r²SCAN run on ordered PbS₀.₂₅Te₀.₇₅ in #166, R3m configuration, 12% heteroatomic pairs finished: density = 7.907 g/cm³, mean nearest-neighbour distance = 3.183 angstrom, length of lattice vector a = 4.522 angstrom, lattice parameter c = 88.47 angstrom
r²SCAN run on BaCaHN in #186 finished: density = 4.129 g/cm³, mean nearest-neighbour distance = 2.422 angstrom, length of lattice vector a = 4.302 angstrom, lattice parameter c = 9.657 angstrom, mean N-site bond distance (CN = 3) = 2.488 angstrom
r²SCAN run on NaAlAs in C2/m finished: density = 3.141 g/cm³, mean nearest-neighbour distance = 2.635 angstrom, length of lattice vector a = 10.07 angstrom, lattice parameter b = 3.901 angstrom, lattice parameter c = 7.662 angstrom, conventional unit cell angle β = 118.7 degrees
PBEsol run on ordered Pb₂ZnSe₁.₅Te₁.₅ in #8, at a pressure of 1.5 GPa finished: density = 7.785 g/cm³, mean nearest-neighbour distance = 2.735 angstrom, mean Zn-site bond distance (CN = 6) = 2.924 angstrom
r²SCAN run on Al₄CoNiRh₂ in #166 finished: density = 7.180 g/cm³, mean nearest-neighbour distance = 2.516 angstrom, length of lattice vector a = 4.133 angstrom, lattice parameter c = 20.23 angstrom, mean Ni-site bond distance (CN = 14) = 2.703 angstrom
HSE06+D3 run on C₃H₅ClN₂Se in #14 finished: density = 1.923 g/cm³, mean nearest-neighbour distance = 1.246 angstrom, length of lattice vector a = 4.232 angstrom, lattice parameter b = 11.50 angstrom, lattice parameter c = 13.03 angstrom, conventional unit cell angle β = 92.05 degrees
r²SCAN run on CsCdCO3F in P-6m2 finished: density = 4.868 g/cm³, mean nearest-neighbour distance = 1.845 angstrom, length of lattice vector a = 5.147 angstrom, lattice parameter c = 4.823 angstrom, mean Cs-site bond distance (CN = 9) = 2.951 angstrom
PBEsol run on AsSbU in #129 finished: density = 10.44 g/cm³, mean nearest-neighbour distance = 2.955 angstrom, length of lattice vector a = 4.097 angstrom, lattice parameter c = 8.242 angstrom, mean Sb-site bond distance (CN = 5) = 3.056 angstrom; vs experimental value: density 9.9 g/cm³ (Cu2Sb type, X-ray density, X-ray diffraction), a = 4.152, c = 8.463 Å (diffraction)
r²SCAN run on CuO₈S₂Sc in #12 finished: density = 2.948 g/cm³, mean nearest-neighbour distance = 1.550 angstrom, length of lattice vector a = 8.561 angstrom, lattice parameter b = 5.362 angstrom, conventional unit cell angle β = 102.0 degrees, mean Cu-site bond distance (CN = 2) = 1.861 angstrom
r²SCAN run on Ge5Se4Te in Immm finished: density = 5.811 g/cm³, mean nearest-neighbour distance = 2.818 angstrom, length of lattice vector a = 4.023 angstrom, lattice parameter b = 5.703 angstrom, lattice parameter c = 20.09 angstrom, mean Ge-site bond distance (CN = 6) = 2.847 angstrom
r²SCAN run on AgAu₈ in #139, ε_[110] = -1%, uniaxial finished: density = 17.65 g/cm³
r²SCAN run on Au₇Mn₅ in #12 finished: density = 13.72 g/cm³, mean nearest-neighbour distance = 2.764 angstrom, length of lattice vector a = 8.848 angstrom, lattice parameter b = 4.055 angstrom, lattice parameter c = 11.54 angstrom, conventional unit cell angle β = 104.8 degrees
PBEsol run on Fe₃GaIn₂ in #123 finished: density = 8.965 g/cm³, mean nearest-neighbour distance = 2.573 angstrom, length of lattice vector a = 3.084 angstrom, lattice parameter c = 9.089 angstrom, mean In-site bond distance (CN = 8) = 2.750 angstrom
PBEsol run on Ag₅BaMgP₂ in #123 finished: density = 7.300 g/cm³, mean nearest-neighbour distance = 2.708 angstrom, length of lattice vector a = 4.270 angstrom, lattice parameter c = 9.519 angstrom, mean first-shell distance ⟨R⟩ for the Ag site = 2.818 angstrom
r²SCAN run on In₂PbSe₂Te₂ in #119 finished: density = 6.451 g/cm³, mean nearest-neighbour distance = 2.720 angstrom, length of lattice vector a = 6.289 angstrom, lattice parameter c = 11.06 angstrom, mean Pb-site bond distance (CN = 6) = 3.075 angstrom
r²SCAN run on Se₄SnTe₂Zn₅ in #25 finished: density = 6.315 g/cm³, mean nearest-neighbour distance = 2.739 angstrom, length of lattice vector a = 3.520 angstrom, lattice parameter b = 11.53 angstrom, lattice parameter c = 6.590 angstrom, mean Zn-site bond distance (CN = 6) = 2.810 angstrom